theta-Al2O3, +3.6% uniaxial deformation along [100] by MACE-MPA-0 (machine-learned potential) => volume 9.8 Å³ per atom; vs observed: unstrained Al2O3 (C2/m): volume 9.37 Å³/atom (diffraction)
tetragonal LaNiAs2 in #129, -1% (001) biaxial strain by HISS+SOC => volume 20.1 Å³ per atom
tetragonal TaPd9Ga2 in #139, I4/mmm configuration, 67% heteroatomic pairs by r²SCAN => volume 14.8 Å³ per atom
rock salt YS in #225 by PET-OMat-S (machine-learned potential) => volume 21.1 Å³ per atom; vs observed: volume 20.65 Å³/atom (diffraction)
rock-salt CaO in Fm-3m, -1.2% biaxial strain in the (110) plane by rigid-ion Morse (force field) => volume 13.4 Å³ per atom; vs observed: unstrained CaO (Fm-3m): volume 13.95 Å³/atom (298 K, diffraction)
MgCdZn4Te6 in P3m1 by SevenNet-l3i5 (machine-learned potential) => volume 31.5 Å³ per atom
orthorhombic BaMgF4 in #63 by HSE06 => volume 14.5 Å³ per atom; vs observed: BaMgF4 (Cmc21): volume 14.50 Å³/atom (200 K, diffraction)
trigonal TiPt2Se3Te3 in #157, -1.2% (0001) biaxial strain by r²SCAN+D3(BJ) => volume 24.7 Å³ per atom
Mg3SSe2 in P3m1 by r²SCAN => volume 24.9 Å³ per atom
monoclinic TaAsP in #13, +0.8% uniaxial deformation along [010] by PET-MAD-S 1.6 (machine-learned potential) => volume 17.1 Å³ per atom
monoclinic ordered Si2.5Sn1.5C in #8, pressure: 10 GPa by GGA-PBEsol => volume 16.8 Å³ per atom
hexagonal NbCo2 in #194, -1.6% (0001) biaxial strain by PET-OMat-S (machine-learned potential) => volume 12.4 Å³ per atom; vs observed: unstrained NbCo2 (Fd-3m): volume 12.95 Å³/atom (diffraction)
T1-Mo5Si3 by r²SCAN => volume 14.2 Å³ per atom; vs observed: volume 14.17 Å³/atom (diffraction)
ZrNbTa2Ge2 in P4mm by PET-OMat-S (machine-learned potential) => volume 18.1 Å³ per atom
monoclinic ordered Sn0.5Ge0.5Se in #5 by PET-OMAD-S (machine-learned potential) => volume 24.2 Å³ per atom
tetragonal CdCuO2 in #122 by GGA-PBEsol => volume 13.6 Å³ per atom
orthorhombic Sc4S in #64 by TM => volume 22.8 Å³ per atom
orthorhombic Zn7S3Se4 in #44, -0.5% (001) biaxial strain by Stillinger-Weber (force field) => volume 21.5 Å³ per atom
cubic NbV4Ir in #216 by r²SCAN => volume 14.1 Å³ per atom
tetragonal Ti4VIn3 in #139, +3% uniaxial deformation along [100] by SG4 => volume 17.7 Å³ per atom
tetragonal MgGeTe2 in #123 by PET-MAD-S 1.6 (machine-learned potential) => volume 26.6 Å³ per atom
monoclinic C4H9NO4Se in #7, pressure: 1 GPa by MACE-MPA-0+D3(BJ) (machine-learned potential) => volume 9.7 Å³ per atom
cubic CuZrF6 in Fm-3m by r²SCAN+D3(BJ) => volume 16.1 Å³ per atom
tetragonal ordered Ga0.4Al0.6N in #139 by HSE06 => volume 8.7 Å³ per atom
scheelite-type CaMoO4 in #88, pressure: 8 GPa by PET-OMat-S (machine-learned potential) => volume 12.3 Å³ per atom; vs observed: CaMoO4 (I41/a) at ambient pressure: volume 12.99 Å³/atom (298 K, diffraction)
orthorhombic SrCaHf2O6 in #31 by r²SCAN (remark: doubtful) => volume 13.1 Å³ per atom
rhombohedral LiAg2BiCl6 in #146 by PET-MAD-S 1.6 (machine-learned potential) => volume 24.5 Å³ per atom
monoclinic MoP2 in #12 by r²SCAN => volume 14.6 Å³ per atom
Sr3CaMg4O8 in Pm by GGA-PBEsol => volume 12.8 Å³ per atom
AlB4N5 in I-4m2, -1% biaxial strain in the (100) plane by LAK => volume 6.7 Å³ per atom
hexagonal Zr3InN2 in #194, pressure: 16 GPa by PET-OMAD-S (machine-learned potential) => volume 14.0 Å³ per atom
Nb3B4 in Immm, -1% biaxial strain in the (100) plane by PET-OMat-S (machine-learned potential) => volume 10.5 Å³ per atom; vs observed: unstrained Nb3B4 (Immm): volume 10.97 Å³/atom (diffraction)